| formula | symmetry | system | observed | method | remark | result |
|---|---|---|---|---|---|---|
| CaPdIn5 | P4/mmm | neutral N interstitial, 28-atom cell | - | DFT (PBEsol) | - | average DOS within approximately ±0.4 eV of the Fermi level 0.372 states/eV per atom |
| Sc8P3S4 | C2/m, No. 12 | neutral P monovacancy (V_{P}) (site 2 of 2), 30-atom cell | - | DFT (PBEsol) | - | average DOS within approximately ±0.4 eV of the Fermi level 0.451 states/eV per atom |
| WNb6C2N5 | P1, No. 1 | neutral Nb monovacancy (V_{Nb}) (site 1 of 6), 28-atom cell | - | r2SCAN+D3(BJ) | - | average DOS within approximately ±0.4 eV of the Fermi level 0.283 states/eV per atom |
| γ′-AlNi3 | - | - | ordered moment 0.075 μB (cubic Cu3Au type (L1_2), for Ni, magnetisation) | DFT (PBEsol) | - | average DOS within approximately ±0.4 eV of the Fermi level 0.955 states/eV per atom; spin polarisation near the Fermi level -24.41 %; largest local magnetic moment (spin contribution) 0.252 Bohr magnetons |
| In2AuSc3 | P4/mmm, No. 123 | In-site Sn (Sn_{In}), 1 in 8 | - | DFT (r2SCAN) | - | average DOS within approximately ±0.4 eV of the Fermi level 0.786 states/eV per atom |
| Sc3MoN4 | P2/c | - | - | HSE03 | - | average DOS within approximately ±0.4 eV of the Fermi level 0.134 states/eV per atom |
| BiSr4Te3 | Pm-3m, No. 221 | - | - | HSEsol | - | average DOS within approximately ±0.4 eV of the Fermi level 0.433 states/eV per atom |
| Pd9Y2Te | P4/mmm, No. 123 | - | - | DFT (r2SCAN) | - | average DOS within approximately ±0.4 eV of the Fermi level 0.476 states/eV per atom |
| C15 NbCr2 | Fd-3m | Pb substituting for Cr, 1 in 16 | - | HISS | - | average DOS within approximately ±0.4 eV of the Fermi level 0.512 states/eV per atom |
| InIr2Ti2 | P4/mbm, No. 127 | - | - | DFT (PBEsol) | - | average DOS within approximately ±0.4 eV of the Fermi level 0.665 states/eV per atom |
| CuAu-type IrNb | - | Nb-site In (In_{Nb}), 1 in 16 | - | DFT (r2SCAN) | - | average DOS within approximately ±0.4 eV of the Fermi level 0.747 states/eV per atom |
| Zn5PtY6 | Cmmm, No. 65 | - | - | DFT (PBEsol) | - | average DOS within approximately ±0.4 eV of the Fermi level 0.736 states/eV per atom; modulus of rigidity (Hill average) 35.67 GPa; Young's modulus E in the Hill approximation 92.27 GPa; Poisson's ratio νH in the Hill approximation 0.293; longitudinal wave velocity of the polycrystalline aggregate 4.240 km s⁻¹; polycrystalline shear wave velocity 2.292 km s⁻¹ |
| Ga9Ni2Sr | P6/mmm, No. 191 | Ga-site Cd (Cd_{Ga}) (2-fold site), 1 in 18 | - | hybrid DFT (HSE06) | - | average DOS within approximately ±0.4 eV of the Fermi level 0.282 states/eV per atom |
| Pt3CoFe4 | C2/m, No. 12 | Pt-site Ag (Ag_{Pt}) (next to 4 Co and 8 Fe), 1 in 12 | - | DFT (r2SCAN) | doubtful: the cells may differ in a second way, such as a distortion that only some of them made, so their differences needn't come from the stated change | average DOS within approximately ±0.4 eV of the Fermi level 0.566 states/eV per atom; spin polarisation near the Fermi level -55.95 %; net μ_spin per cell 60.95 Bohr magnetons; largest local magnetic moment (spin contribution) 3.282 Bohr magnetons |
| Zn3AuAgRh | I4/mmm, No. 139 | - | - | DFT (PBEsol) | - | average DOS within approximately ±0.4 eV of the Fermi level 0.266 states/eV per atom; modulus of rigidity (Hill average) 43.25 GPa; Young's modulus E in the Hill approximation 117.9 GPa; Γ-point frequency of the computational cell's topmost phonon branch 241.6 cm-1; excess enthalpy over a mechanical mixture of P4/mmm RhAu2Zn3 and P4/mmm RhAg2Zn3 -14.48 meV per atom; Poisson's ratio νH in the Hill approximation 0.364 |
| GaAl2N2As | P3m1 | neutral N vacancy (site 1 of 4), 48-atom cell | - | DFT (PBEsol) | - | average DOS within approximately ±0.4 eV of the Fermi level 0.173 states/eV per atom |